Calculated properties

DFT-PBEsol predicts that Ba2Ge2S3Se3 (space group C2/m) has a D(E) averaged from about 0.2 eV below to about 0.2 eV above EF of 0.206 states/eV per atom.

DFT-r2SCAN predicts that monoclinic sodium hydroxide (under biaxial strain of +2% in the (001) plane) (remark: doubtful) has a directional harmonic mean hole mass ⟨1/mh*⟩⁻¹ of 1.516 m_0.

SevenNet-l3i5 (machine-learned potential) gives SnSi2Ge3 (space group Imm2) a compression modulus of 68 GPa.

PET-OMAD-S (machine-learned potential) gives Sr3HfTiO7 (space group I4mm) (+2% biaxial strain in the (110) plane, other dimensions held) an energy relative to the unstrained structure of 10.78 meV per atom and a mean in-plane normal stress in the tension-positive convention of 6.019 GPa.

DFT-PBEsol gives MgCdZn2O4 (space group P3m1) (-1.5% biaxial strain in the (0001) plane) a calculated electronic band gap of 0.35 eV.

DFT-PBE predicts that VMo2Mn3C4 (space group Amm2) has a largest atomic spin magnetic moment of 2.010 μB.

PET-OMAD-S (machine-learned potential) predicts that TaWC (space group P3m1) has a G_Hill of 121.6 GPa, a Hill-averaged Young's modulus of 318.1 GPa, a single-crystal elastic constant C11 of 455.4 GPa, a single-crystal elastic constant C12 of 157.6 GPa, a single-crystal elastic constant C13 of 196.9 GPa and a single-crystal elastic constant C33 of 474.3 GPa.

PET-OMAD-S (machine-learned potential) gives BaAl2ZrO6 (space group R32) (at 2 GPa) a min. optical phonon freq. at Γ (imag. as negative) of -251.6 cm^-1.

DFT-r2SCAN predicts that aluminum nitride (space group P-6m2) has a ΔE relative to the WZ phase of 883.9 meV per atom.

SevenNet-l3i5 (machine-learned potential) gives Zr2Ta2WRe (space group C2/m) a ΔHf of -0.20 eV atom⁻¹.

DFT-PBE predicts that Pb3HfTi2O9 (space group P4/mmm) has an effective mass of electrons of 0.75 m_0.

optB86b-vdW gives tungsten disulfide (space group P63/mmc) a min. optical phonon freq. at Γ (imag. as negative) of 26.21 cm^-1.

PET-MAD-S 1.6+D3(BJ) (machine-learned potential) predicts that tetradymite-type Sb2SeTe2 (space group R-3m) has a min. optical phonon freq. at Γ (imag. as negative) of 43.81 cm^-1.

DFT-PBE predicts that Ru5Pt3 (space group Pmm2) (+2% [100] uniaxial strain) has a D(E) averaged from about 0.2 eV below to about 0.2 eV above EF of 1.188 states/eV per atom, an energy relative to the unstrained structure of 5.463 meV per atom and a uniaxial tensile stress (negative in compression) of 5.812 GPa.

DFT-PBEsol gives YNi2Si2 (space group I4/mmm) (under uniaxial strain of +1.6% in the [100] direction, other dimensions fixed) a D(E) averaged from about 0.2 eV below to about 0.2 eV above EF of 0.607 states/eV per atom, an energy relative to the unstrained structure of 2.684 meV per atom and a uniaxial tensile stress (negative in compression) of 3.943 GPa.

DFT-PBE gives CaF2-type AuIn2 a single-crystal elastic constant C44 of 19.18 GPa, a Hill-averaged Poisson ratio of 0.347, a longitudinal sound speed in the polycrystalline material of 2.844 km/s, an aggregate shear-wave velocity VS of 1.377 km/s and a Debye characteristic temperature from elastic data of 157.6 K. Measurements on it find a Debye temperature of 187 K (CaF2 type, calorimetric, from 1.4-4.2 K heat capacity, low-temperature calorimetry).

DFT-PBE predicts that Hf2WMoN4 (space group P4mm) has a ΔHf of -0.88 eV atom⁻¹.

rigid-ion Morse (force field) predicts that θ-Al2O3 (space group C2/m) has a cell volume per atom of 8.9 Å^3/atom. Measurements on it find a volume of 9.37 Å³/atom (diffraction).

DFT-PBE gives NbV (space group Cmmm) (-2.4% biaxial strain in the (010) plane) a lattice constant a of 3.132 Å, a unit cell dimension b of 4.767 Å, a unit cell dimension c of 4.170 Å, a ρ of 7.673 g/cm3, an average nearest-neighbor distance of 2.608 Å and a distance from niobium to the closest atom in its first coordination shell of 2.608 Å.

rSCAN gives Ca2ZrTiO6 (space group Amm2) (remark: doubtful: it includes the strain energy of another functional's geometry) a ΔHf of -3.45 eV atom⁻¹.

DFT-PBE predicts that Ti3V3Al2C4 (space group P3m1) has a cell volume per atom of 11.8 Å^3/atom.

DFT-PBE predicts that Cr3B4 (space group Immm) has a longest Cr–neighbour distance in the first coordination sphere of 2.335 Å.

PBE+D3 gives GeSiS4 (space group I-4) (+3% uniaxial strain along [001], other dimensions held) an energy relative to the unstrained structure of 3.041 meV per atom and a uniaxial tensile stress (negative in compression) of 1.492 GPa.

DFT-PBEsol predicts that RhCo3 (space group P-6m2) (at 20 GPa) has a lattice constant a of 2.494 Å, a unit cell dimension c of 7.838 Å, a ρ of 11.01 g/cm3, an average nearest-neighbor distance of 2.395 Å, a distance from rhodium to the closest atom in its first coordination shell of 2.494 Å and a longest Rh–neighbour distance in the first coordination sphere of 2.501 Å.

DFT-PBE gives A15 Mo3Ge a cell volume per atom of 15.2 Å^3/atom.

DFT-PBE gives AuRuV2O7 (space group C2) a ρ of 5.857 g/cm3, an average nearest-neighbor distance of 1.797 Å, a lattice constant a of 7.300 Å, a unit cell dimension b of 8.245 Å, a unit cell dimension c of 5.031 Å and a β (conventional cell) of 106.5 deg.

DFT-PBE predicts that SnSi6C7 (space group R3m) (under biaxial strain of +2% in the (11-20) plane) has a calculated electronic band gap of 0.55 eV.

DFT-PBE gives silver orthoborate (space group R-3c) (under biaxial strain of -0.75% in the (0001) plane) an εzz (z normal to the (0001) plane) of 1.734 %.

DFT-r2SCAN gives titanium orthosilicate (space group R-3m) a calculated Eg (direct) of 3.672 eV.

DFT-PBE predicts that ordered Sn0.5Si0.5C (space group P63mc) (-1% [0001] uniaxial strain) has a cell volume per atom of 13.3 Å^3/atom.

DFT-PBEsol predicts that GeSi2N4 (space group Pm) has a calculated Eg (direct) of 3.777 eV.

PET-OMat-S (machine-learned potential) predicts that TiTa4VC4 (space group C2/m) (under biaxial strain of +2% in the (001) plane) has a cell volume per atom of 12.6 Å^3/atom.